crystal  space group  functional  result  observed
ditellurium pentoxide (Te2O5)  #4  r2SCAN meta-GGA  band gap pressure coefficient 69.1 meV/GPa; computed volume deformation potential of the band gap aV -2.94 eV; bulk modulus under hydrostatic loading 42.5 GPa  -
K3CaMn2Br9  #164  r²SCAN+U+rVV10  ΔHf -1.71 eV per atom  -
MnGa2AsO8  #65  r²SCAN+U  ΔHf -1.69 eV per atom  -
Y4TiO4Se4  C2/m  r2SCAN meta-GGA  shear modulus 43.5 GPa; Young's modulus (Y) 111 GPa; Poisson's ratio 0.27; calculated density 5.24 g cm⁻³; bulk modulus under hydrostatic loading 79.9 GPa; universal anisotropy index A^U 0.33  -
Tl3Ca2PaS6  #12  r²SCAN+rVV10  effective electron mass at 17° to the a direction 26 mₑ; electron effective mass along b 28 mₑ; electron effective mass at 17° from the normal to the ab plane 33 mₑ  -
ZnSeF  #5  HSE06 hybrid DFT  computed energy band gap 2.51 eV  -
La2MgCrO6  #2  r²SCAN+U  elastic constant C24 -29.9 GPa; elastic constant C25 14.9 GPa; elastic constant C26 7.8 GPa; elastic constant C34 -1.5 GPa; elastic constant C35 -6.4 GPa; elastic constant C36 10.2 GPa  -
Li2SrThCl8  P2/m  r²SCAN+rVV10 shifted to the HSE06 gap  direct optical absorption onset E_onset at 1 μm⁻¹ 5.73 eV; computed onset–gap separation (E_onset − E_gap) 0.19 eV; direct optical absorption onset E_onset at 10 μm⁻¹ 6.08 eV; direct absorption coefficient at 589 nm 0.00 per μm; ideal solar cell efficiency for a 0.5 μm thick absorber with direct absorption only 0.0 %  -
EuSn2P2  #166  r²SCAN+rVV10  reflectance at 450 nm 48 %; reflectance at 550 nm 43 %; reflectance at 633 nm 43 %; reflectance at 650 nm 43 %  -
Ti5WSn2  I4/mmm  r2SCAN meta-GGA  reflectance at 450 nm 51 %; reflectance at 550 nm 51 %; reflectance at 633 nm 50 %; reflectance at 650 nm 50 %  -
Y2FeIn  #123  r2SCAN meta-GGA  volume-normalized absorption cross section of a small nanosphere in water (400–700 nm) 12 μm²/μm³; volume-normalized absorption cross section of a small nanosphere in water (700–1350 nm) 7.7 μm²/μm³  -
Li2GaAlTe4  I-4  r²SCAN+rVV10  occupation n_4s per Ga atom 1.1; DOS-weighted average of E − E_VBM over occupied Ga 4s states -6.69 eV; occupation n_4p per Ga atom 1.9; occupation n_3p per Al atom 1.8; occupation n_5s per Te atom 1.7; DOS-weighted average of E − E_VBM over occupied Te 5s states -10.52 eV  -
C20H28MnNa2O26  #12  r²SCAN+U+rVV10  magnetic moment per atom 0.06 μ_B/atom  -
Ir4Zn2GaGe  P4/mmm  r2SCAN meta-GGA  elastic constant C11 379 GPa; elastic constant C12 182 GPa; elastic constant C13 181 GPa; elastic constant C33 373 GPa; elastic constant C44 94.2 GPa; elastic constant C66 97.8 GPa  -
Pt4AuZn10  #166  r2SCAN meta-GGA  real part ε1 of the complex permittivity for 633 nm light -20; imaginary part of the dielectric function at 633 nm 14  -
C14H32B2CoO18  P-1  r²SCAN+rVV10 shifted to the HSE06 gap  refractive index n (λ → ∞) 1.61; clamped-ion dielectric permittivity ε(∞) 2.58; real part of the complex refractive index at 589 nm 1.63; zero-frequency electronic birefringence Δn(0) 0.230; birefringence at a wavelength of 589 nm 0.253; Abbe's number 40  -
Ti4Mn3Ru  #123  r2SCAN meta-GGA  Bader partial charge averaged over Ti sites 1.19 e; Bader partial charge averaged over Mn sites -1.06 e; Bader partial charge averaged over Ru sites -1.56 e  -
Ba4BiP  #123  r²SCAN+rVV10  cell volume per atom 42.1 Å³/atom  -
CeYS2  #166  HSE06 hybrid DFT  computed energy band gap 0.00 eV  -
FrWCl6  #15  r²SCAN+U+rVV10  Bader partial charge averaged over Fr sites 0.90 e; Bader partial charge averaged over W sites 2.39 e; Bader partial charge averaged over Cl sites -0.55 e  -
C12H12Cl2CuN2O10  P-1  r²SCAN+rVV10  dNN(H–O) 0.97 Å; dNN(H–C) 1.08 Å; dNN(N–C) 1.32 Å; closest C–C contact distance 1.36 Å; dNN(O–Cl) 1.44 Å; dNN(N–Cu) 1.96 Å  -
Ba2BN2Cl  #214  r2SCAN meta-GGA  mean Ba Bader volume 26.5 Å^3; mean B Bader volume 3.3 Å^3; mean N Bader volume 20.9 Å^3; mean Cl Bader volume 35.3 Å^3  -
Sc3CuAl  #63  r2SCAN meta-GGA  worst-axis resistivity scaling figure of merit ρ0 × λ 41.7 ×10⁻¹⁶ Ω m²; transport spin polarization -2 %  -
LaCoCuGe2  #119  r2SCAN meta-GGA  interband contribution to ε2 at 0.5 eV 20; interband contribution to ε2 at 0.75 eV 29; interband contribution to ε2 at 1 eV 23; interband contribution to ε2 at 1.25 eV 19; interband contribution to ε2 at 1.5 eV 20; interband contribution to ε2 at 2 eV 15  -
Cs3CeY3Se8  #166  r²SCAN+rVV10  dNN(Ce–Se) 2.87 Å; dNN(Y–Se) 2.87 Å; dNN(Cs–Se) 3.59 Å  -
Hg2AsBr  #51  r²SCAN+rVV10 shifted to the HSE06 gap  computed onset–gap separation (E_onset − E_gap) 0.19 eV; direct optical absorption onset E_onset at 10 μm⁻¹ 2.06 eV; ideal solar cell efficiency for a 0.5 μm thick absorber with direct absorption only 26.6 %  -
AgZnF4  P21/c  r²SCAN shifted to the HSE06 gap  direct optical absorption onset E_onset at 1 μm⁻¹ 2.78 eV; computed onset–gap separation (E_onset − E_gap) 0.07 eV; direct optical absorption onset E_onset at 10 μm⁻¹ 2.91 eV; direct absorption coefficient at 589 nm 0.00 per μm; ideal solar cell efficiency for a 0.5 μm thick absorber with direct absorption only 7.2 %  -
SrAuAs2  #63  r2SCAN meta-GGA  dNN(Au–As) 2.56 Å; dNN(Sr–As) 3.21 Å  -
cubic Rb2KInF6  -  r2SCAN meta-GGA  cell volume per atom 19.0 Å³/atom  volume = 18.78 Å³/atom (298 K, diffraction)
Sc2CoAg  P4/mmm  r2SCAN meta-GGA  Co NQCC (absolute value) 10.2 MHz; frequency of the uppermost Co NQR line 2.19 MHz; principal component of the electric field gradient at the silver site -5.64 ×10²¹ V/m²; Ag quadrupolar asymmetry parameter ηQ 0.00  -
Cs3LaY2S6  #12  r²SCAN+rVV10  energy offset between the first and second valence bands 0.00 eV  -
Fr5Sb2Br12  #12  r²SCAN+rVV10  magnetic moment per atom 0.05 μ_B/atom  -